Compound  Space group  System  Functional  Remark  Result  observed
CdZnSe2  P-4m2  -  PET-MAD-S 1.6 (machine-learned potential)  -  lowest ω_opt(Γ) (< 0 if imaginary) 55.61 cm-1  -
BeAlNi2  Fm-3m  -  GGA-PBE  -  K_0 167 GPa  -
gamma-VH2  Fm-3m  -1.5% (001) biaxial strain, out-of-plane dimension fixed  GGA-PBEsol  -  bulk resistivity × MFP, basal plane 7.104 10⁻¹⁶ Ω m²; product of resistivity and electron mean free path along the c direction 6.603 10⁻¹⁶ Ω m²; E_strain 3.819 meV per atom; half-trace of the in-plane stress tensor (compression negative) -7.059 GPa  -
zinc-blende CdS  F-43m  -  LDA  doubtful: it includes the strain energy of another functional's geometry  total energy per atom referenced to the wurtzite (B4) structure 0.93 meV per atom  -
ScInN2  P3m1  -  HSE  -  calculated energy band gap 2.52 eV  -
K2NiF4-type Ba2SnO4  -  -  PBE0@PBE  -  calculated direct gap E_g,dir 5.492 eV  -
CaO  -  uniaxial [001] strain of +1.5%  GGA-PBE  -  E_strain 1.627 meV per atom; tension-positive uniaxial stress 2.359 GPa  -
K2S  Fm-3m  -  GGA-PBE  doubtful  harmonic mean of the directional hole effective masses 3.353 m_0  -
CoTe2  Pnnm  -  RPBE  -  net spin moment 0.12 Bohr magnetons per atom  -
In2Cu  P-3m1  -  GGA-PBEsol  -  calculated energy band gap 0.00 eV  -
TaNbC2  P-6m2  -  r²SCAN  -  theoretical density 9.440 g/cm^3; mean nearest-neighbour (NN) spacing 2.133 angstrom; lattice parameter a 3.695 angstrom; unit cell dimension c 4.432 angstrom; mean Nb-site bond distance (CN = 4) 2.154 angstrom  -
marcasite-type RuP2  Pnnm  -  r²SCAN  -  volume per atom 14.6 A^3/atom  volume 14.42 Å³/atom (diffraction)
alpha-Sn  Fd-3m  +1.5% biaxial strain parallel to (001)  GFN1-xTB (tight binding)  -  volume per atom 34.8 A^3/atom  unstrained Sn (Fd-3m): volume 34.19 Å³/atom (diffraction)
CsCl-type YCu  -  -  GGA-PBE  -  volume per atom 21.1 A^3/atom  -
NaCl-type ScAs  -  +2% (001) biaxial strain, out-of-plane dimension fixed  GGA-PBEsol  -  density of states within about 0.2 eV of the Fermi energy 0.139 states/eV per atom; isotropically averaged Drude plasma energy 2.942 eV; ħω_p,ab 2.903 eV; intraband plasma energy for polarisation parallel to the c axis 3.019 eV; directionally averaged resistivity–mean free path product 40.82 10⁻¹⁶ Ω m²; bulk resistivity × MFP, basal plane 41.73 10⁻¹⁶ Ω m²  -
GaAlN2  R-3m  -  GGA-PBEsol  -  lattice parameter a 2.926 angstrom; unit cell dimension c 14.34 angstrom; theoretical density 5.843 g/cm^3; mean nearest-neighbour (NN) spacing 2.056 angstrom  -